According to GGA-PBE, Ni$_\text{Cu}$ in tetragonal CuAl$_{4}$ (I4/mmm) (1-in-5 replacement) has a unit-cell edge length a of 2.835 angstrom, a c-axis lattice parameter of 18.92 angstrom, an average of the 12 shortest interatomic distances from the doping site of 2.661 angstrom and a relative change in volume per atom of -0.849 %. According to GGA-PBEsol, TiMoN2 (P63/mmc) has a unit-cell edge length a of 2.833 angstrom and a c-axis lattice parameter of 11.09 angstrom. According to GGA-PBE, C$_\text{N}$ in tetragonal SrFeNO$_{2}$ (P4/mmm) (dopant: C, 16.7%) has a unit-cell edge length a of 4.006 angstrom, a c-axis lattice parameter of 3.607 angstrom, an average of the 2 shortest interatomic distances from the doping site of 1.766 angstrom and a relative change in volume per atom of 0.788 %. According to GGA-PBEsol, As$_\text{Se}$ in rhombohedral ordered PbSe$_{0.5}$Te$_{0.5}$ (R$\bar{3}$m) (1-in-7 replacement) has a unit-cell edge length a of 4.415 angstrom, a c-axis lattice parameter of 21.79 angstrom, an average of the 6 shortest interatomic distances from the doping site of 2.970 angstrom and a relative change in volume per atom of -1.189 %. According to GGA-PBEsol, N$_\text{O}$ in cubic Cu$_{2}$O (Pn$\bar{3}$m) (dopant: N, 12.5%) has a unit-cell edge length a of 4.217 angstrom, an average of the 4 shortest interatomic distances from the doping site of 1.790 angstrom and a relative change in volume per atom of -0.415 %. At the GGA-PBE level, C$_\text{N}$ (site 4 of 4) in monoclinic Mg$_{2}$SnGeN$_{4}$ (Pc) (dopant: C, 12.5%) shows a unit-cell edge length a of 5.446 angstrom, a b-axis length of 6.877 angstrom, a c-axis lattice parameter of 5.744 angstrom, an average of the 4 shortest interatomic distances from the doping site of 2.158 angstrom and a relative change in volume per atom of 2.050 %. According to r²SCAN, As substituting for Si (site 5 of 7) in Ta2W2GeSi7 (Cm) (3.57% As) has a unit-cell edge length a of 7.996 angstrom, a b-axis length of 4.622 angstrom, a c-axis lattice parameter of 9.217 angstrom, an average of the 10 shortest interatomic distances from the doping site of 2.692 angstrom and a relative change in volume per atom of 0.457 %. According to GGA-PBEsol, a nanosheet of La$_{2}$N$_{2}$IBr has a unit-cell edge length a of 3.886 angstrom, a b-axis length of 7.547 angstrom, a mean distance to the closest neighbouring atom of 2.290 angstrom, a vertical distance between the top and bottom atoms of 6.801 angstrom and a mean nearest-neighbour distance of N of 1.384 angstrom. At the GGA-PBEsol level, Se$_\text{P}$ (next to 3 Al and 1 In) in trigonal InAl$_{2}$P$_{2}$As (P3m1) (dopant: Se, 25%) shows a unit-cell edge length a of 4.054 angstrom, a c-axis lattice parameter of 10.01 angstrom, an average of the 4 shortest interatomic distances from the doping site of 2.593 angstrom and a relative change in volume per atom of 3.886 %. As measured, GeCrTe3 (R-3) has a = 6.817, c = 20.532 Å (polycrystal, X-ray diffraction) and a density of 6.091 g/cm³ (trigonal, 293 K, calculated from X-ray cell). According to r²SCAN+D3(BJ), GeCrTe3 (R-3) has a unit-cell edge length a of 6.864 angstrom, a c-axis lattice parameter of 20.68 angstrom, a ρ$_{calc}$ of 5.993 g/cm3, a mean distance to the closest neighbouring atom of 2.583 angstrom and an avg. interlayer spacing of 6.892 angstrom. According to GGA-PBE, WO3 (Im-3) has a unit-cell edge length a of 7.668 angstrom. At the GGA-PBEsol level, Sn substituting for P in InAlPSb (R3m) (1 in 7) shows a unit-cell edge length a of 4.213 angstrom, a c-axis lattice parameter of 21.41 angstrom, an average of the 4 shortest interatomic distances from the doping site of 2.691 angstrom and a relative change in volume per atom of 1.572 %.